| Formula | Symmetry | System | Functional | Remark | Result | measured |
|---|---|---|---|---|---|---|
| CrO | P4$_2$/mmc | - | SCAN | - | electron effective mass m* 0.86 m0 | - |
| half-Heusler MgCuBi | F-43m | (110) in-plane biaxial strain of +0.75% | GGA-PBEsol | - | lowest q = 0 optical phonon frequency ν$_{opt}$ (minus sign if imaginary) 138.9 1/cm | - |
| MnF$_2$ | - | 2D sheet | PBEsol+U | - | lowest q = 0 optical phonon frequency ν$_{opt}$ (minus sign if imaginary) 258.7 1/cm | - |
| LaGe$_2$TaO$_6$ | C2/m | - | MACE-MPA-0 (machine-learned potential) | - | lowest q = 0 optical phonon frequency ν$_{opt}$ (minus sign if imaginary) -80.40 1/cm | - |
| Al$_2$AsP | R3m | - | PET-OMat-S (machine-learned potential) | - | lowest q = 0 optical phonon frequency ν$_{opt}$ (minus sign if imaginary) 86.46 1/cm | - |
| Janus PtSSe | P3m1 | P3m1 order with 50% unlike pairs | DFT-LDA | doubtful | N(E) within ~0.4 eV of E$_F$ 0.208 states/eV per atom | - |
| Pb$_2$MgMoO$_6$ | C2/m | - | LAK | doubtful: it includes the strain energy of another functional's geometry | total-energy difference E − E_I4/m -0.010 meV per atom | - |
| InNi$_2$BiSb$_2$ | R3m | keeping the InAu$_2$BiSb$_2$ lattice | GGA-PBE | doubtful: the result may have an error that comes from the set-up or the analysis | avg. 1NN shell distance (Ni site) 2.898 Å | - |
| In6GaAlN8 | P3m1 | - | GGA-PBE | - | electron effective mass m* 0.05 m0 | - |
| rock-salt CaTe | Fm-3m | - | GW (G₀W₀@PBE) | - | computed E$_g$ 2.75 eV | optical gap = 4.1 eV |
| NiAg | R-3m | keeping the NiCu lattice | GGA-PBE | doubtful | N(E) within ~0.2 eV of E$_F$ 0.764 states/eV per atom; spin polarization P close to the Fermi level -18.22 % | - |
| SnZnO2 | C2/m | - | rev-vdW-DF2 | - | density ρ 5.808 g/cm^3; ⟨d$_{NN}$⟩ 2.107 Å; a 6.074 Å; cell length b 3.503 Å; unit cell dimension c 11.78 Å; conventional-cell β 99.72 ° | - |
| W$_2$Se$_3$S | - | 2D sheet, ε$_{biax}$ = +4.8% in plane | GGA-PBEsol | doubtful | E$_{vac}$ − E$_{CBM}$ 4.27 eV | - |
| full-Heusler MnPd$_2$Sb | - | uniaxially strained by +1.6% along [001], zero transverse strain | LDA (VWN) | - | N(E) within ~0.2 eV of E$_F$ 0.447 states/eV per atom; Fermi-surface average of v$_F$ 5.249 10⁵ m/s; spin polarization P close to the Fermi level -18.20 %; maximum local spin moment 3.913 Bohr magnetons | unstrained MnPd2Sb (Fm-3m): ordered moment = 4.4 μB (for Mn, magnetic and neutron diffraction study) |
| β-FeB | - | (001) in-plane biaxial strain of -0.75% | PET-OMat-S (machine-learned potential) | - | average volume per atom 7.9 A^3/atom | unstrained FeB (Pnma): volume = 8.23 Å³/atom (300 K, diffraction) |
| HfPtTe$_4$ | P2/m | - | rev-vdW-DF2 | - | average volume per atom 29.5 A^3/atom | - |